Calculated properties

AgInP2Se6 (No. 163), freestanding sheet, 4 layers | HISS | calculated electronic band gap 1.99 eV
CdPbS2 (No. 12) | DD-RSH-CAM | calculated electronic band gap 1.31 eV
TlGaSe2 (No. 140) | HSE06 | calculated electronic band gap 1.08 eV [measured: TlGaSe2 (C2/c): band gap = 1.93 eV]
SrNi2Ga2 (No. 129) | PBEsol+DMFT | calculated electronic band gap 0.00 eV
Bi3SeS3 (P21/m), (010) surface, 3.8 Å film | HSE06 | calculated electronic band gap 0.00 eV
NdTe, slab cut parallel to the (001) plane, about 10 Å thick, with La for the outermost Nd | r2SCAN | calculated electronic band gap 0.00 eV
RuIrCu, (101) film, about 10 Å thick | HISS | calculated electronic band gap 0.00 eV
(1 0 0) Si2CGe surface (No. 5), 12.0 Å film | rMS-RPBEl | calculated electronic band gap 0.33 eV
SrPt3Ga2 (No. 191) | LDA+SOC | calculated electronic band gap 0.00 eV
LaYTaNbO8 (C2) | GW (G0W0 from HSE06) | calculated electronic band gap 5.95 eV
ZnAs2 (No. 33) | LDA | calculated electronic band gap 0.92 eV [measured: ZnAs2 (P21/c): band gap = 1.05 eV (a direct gap, at an unstated temperature, from exciton absorption spectra)]
(1 0 0) Pd8SbTe2 surface (No. 12), 14.2 Å film | PBEsol+DMFT | calculated electronic band gap 0.00 eV
(1 0 0) HfNb4N5 surface (No. 87), 14.1 Å film | EV93 | calculated electronic band gap 0.00 eV
Ga2TeSe (No. 10) | HSE06+D3 | calculated electronic band gap 1.11 eV [measured: GaTe0.5Se0.5 (alloy, monoclinic, C2/m): band gap = 1.8 eV (nanostructure, photoluminescence)]
(11-20) Y3ScC2Se2 surface (No. 156), 3.7 Å film | HSE06 | calculated electronic band gap 1.88 eV
HNiOCl (No. 186) | HISS | calculated electronic band gap 5.40 eV
(10-10) Zr3CoNi2Al3 surface (No. 189), 17.6 Å film | r2SCAN+rVV10 | calculated electronic band gap 0.00 eV
LaIr4Ge6, slab cut parallel to the (001) plane, about 9 Å thick (on the ordered crystal's own axes) | r2SCAN | calculated electronic band gap 0.00 eV
(0 0 1) MgZnSi2O6 surface (No. 15), 5.0 Å film | r2SCAN+D3(BJ) | calculated electronic band gap 3.63 eV
Hf2RuPdBi2 (No. 122) | HISS+SOC | calculated electronic band gap 0.82 eV
Cd3HgS4 (No. 221) | PBEsol | calculated electronic band gap 0.00 eV
K2PdH6 (No. 225) | DD-PBE0 | calculated electronic band gap 6.01 eV
Ru2Pt3 (R-3m), (10-11) surface, 7.0 Å film | optB88-vdW | calculated electronic band gap 0.00 eV
CdHgZn8Se6Te4 (C2) | HSE06 | calculated electronic band gap 1.47 eV
(1 0 0) Nb2Ni surface (No. 140), 12.3 Å film | HSE06 | calculated electronic band gap 0.00 eV
(11-20) TaNb2VC2 surface (No. 156), 9.2 Å film | mBEEF | calculated electronic band gap 0.00 eV
Pd8AgZn2 (No. 12) | LDA | calculated electronic band gap 0.00 eV
(0 0 1) Zr3Al2O surface (No. 213), 5.5 Å film | LDA (remark: doubtful: the gap is so narrow that the bands may be crossed or inverted) | calculated electronic band gap 0.03 eV
Ca3Pt4Si2 (No. 12) | rMS-RPBEl | calculated electronic band gap 0.00 eV
WMo2STe3Se2 (No. 8) | GLLB-SC | calculated electronic band gap 1.45 eV
InGa4Sb5 (Imm2) | MGGAC | calculated electronic band gap 1.25 eV
ScPdAu4 (C2/m), (010) surface, 17.3 Å film | HSE06 | calculated electronic band gap 0.00 eV